3C-silicon carbide (space group F-43m, cubic) was studied in GW (G₀W₀@PBE), where its calculated E_g^dir equals 5.622 eV. When it is measured, the smallest direct gap is 6.0 eV (3C, 298 K).

KMgBiI6 (space group P312, trigonal) (+1.5% biaxial strain in the (0001) plane) was studied in DFT-HSE06, where its calculated E_g^dir equals 3.614 eV, its reciprocal of the direction-averaged inverse hole effective mass equals 2.897 mₑ, its strain energy equals 1.583 meV per atom and its mean in-plane normal stress in the tension-positive convention equals 0.385 GPa.

Within DFT-HSE06, scheelite-type lutetium orthovanadate (+2.25% shear strain between [001] and [100]) is found to have a calculated E_g^dir of 4.135 eV. As measured, unstrained LuVO4 (I41/amd) has a band gap of 3.8 eV (single crystal).

CsRbAg6Te4 (space group C2/m, monoclinic) (+1.6% uniaxial strain along [001], other dimensions held) was studied in DFT-HSE06, where its calculated E_g^dir equals 2.995 eV, its strain energy equals 0.566 meV per atom and its applied uniaxial stress (σ > 0 for tension) equals 0.275 GPa.

Within HSE12s, BaAl4Se7 (space group C2/c, monoclinic) is found to have a calculated E_g^dir of 2.760 eV.

rutile MgF2 (space group P42/mnm) (-2% biaxial strain in the (001) plane) was studied in HSE06@PBE, where its calculated E_g^dir equals 9.595 eV. When unstrained MgF2 (P42/mnm) is measured, the optical gap is 11.8 eV (single crystal, approximate one-photon absorption edge).

LiPbCoH6 (space group P3m1) was studied in DFT (LDA), where its calculated E_g^dir equals 1.688 eV.

PbCdSe2 (space group P3m1) was studied in DFT-r2SCAN, where its calculated E_g^dir equals 1.429 eV.

Ba3As2Bi (space group P-62m, hexagonal) was studied in B3PW91, where its calculated E_g^dir equals 1.470 eV.

Within DFT-PBEsol, a two-dimensional (2D) nanosheet of In2Si2P3Br3 is found to have a calculated E_g^dir of 1.595 eV.

Within DFT-HSE06, Mg2SiS4 (space group P-3m1) (-1% uniaxial strain along [11-20]) is found to have a calculated E_g^dir of 3.386 eV, a reciprocal of the direction-averaged inverse hole effective mass of 1.449 mₑ, a strain energy of 0.111 meV per atom and an applied uniaxial stress (σ > 0 for tension) of -0.609 GPa.

Within DFT-HSE06, La2Nb2SiO9 (space group C2/m, monoclinic) is found to have a calculated E_g^dir of 1.311 eV.

ordered Ga0.2Al0.8P (space group I-4m2, tetragonal) (on the lattice of GaAl4As5) was studied in SCAN, where its calculated E_g^dir equals 2.067 eV.

Within DFT-HSE06, alpha-USrO4 is found to have a calculated E_g^dir of 3.919 eV and a reciprocal of the direction-averaged inverse hole effective mass of 1.474 mₑ.

Ta4Fe2NiPtSn4 (space group I-4) was studied in SCAN0, where its calculated E_g^dir equals 2.349 eV.

NaLaIn2I6 (space group R3) (-3% uniaxial strain along [0001]) was studied in SCAN, where its calculated E_g^dir equals 3.083 eV.

Within DFT-HSE06, bismuth trifluoride (space group P63/mmc, hexagonal) is found to have a calculated E_g^dir of 6.792 eV and a median optical transition energy of 9.472 eV.

InAlS2 (space group Cm) (on the lattice of InAlSe2) was studied in DFT-HSE06, where its calculated E_g^dir equals 2.217 eV.

CsRb3P2Br10 (space group Pmm2, orthorhombic) (at 1 GPa) was studied in optB88-vdW, where its calculated E_g^dir equals 2.502 eV.

Within DFT-PBEsol, Cs2InCl5 (space group P4/mmm, tetragonal) is found to have a calculated E_g^dir of 2.914 eV.

BaPbTi2O6 (space group Pmm2, orthorhombic) was studied in DFT-PBEsol, where its calculated E_g^dir equals 2.102 eV.

Within r2SCAN+D3(BJ), ordered TaSe0.25S2.75 (space group Pm, monoclinic) (+1% biaxial strain in the (010) plane) (remark: doubtful: the gap is so narrow that the bands may be crossed or inverted) is found to have a calculated E_g^dir of 0.285 eV.

Within DFT-r2SCAN, Ga2Al3N5 (space group I4/mmm) is found to have a calculated E_g^dir of 3.498 eV. Experiment gives Al0.6Ga0.4N (alloy, wurtzite, P63mc) a band gap of 4.72 eV (film, 295 K, optical transmission).

ordered Ba0.8Sr0.2Te (space group R-3m, rhombohedral) was studied in DFT-HSE06, where its calculated E_g^dir equals 2.823 eV.

C11H8BrN3O (space group P-1, triclinic) (at 3 GPa) was studied in HSE06+D3, where its calculated E_g^dir equals 3.121 eV.

MgHg2S2Se (space group C2, monoclinic) was studied in DFT-HSE06, where its calculated E_g^dir equals 2.011 eV.

SnAu2F8 (space group P-1, triclinic) was studied in HSE06+D3(BJ), where its calculated E_g^dir equals 3.021 eV.

Hf2PtNiGe2 (space group R3m) was studied in DD-r2SCANH, where its calculated E_g^dir equals 1.723 eV.

Within DFT-PBEsol, Sr2As2O2Se3 (space group C2/m, monoclinic) (on the lattice of Sr2Sb2O2Se3) is found to have a calculated E_g^dir of 1.024 eV.

MgHg3S2Se2 (space group R3m) (+1% biaxial strain in the (0001) plane) was studied in DFT-HSE06, where its calculated E_g^dir equals 0.488 eV.

Within AM05, cesium tribromide (space group R-3m, rhombohedral) is found to have a calculated E_g^dir of 2.539 eV.

pyrite-type magnesium ditelluride was studied in HSE06@PBE, where its calculated E_g^dir equals 1.715 eV.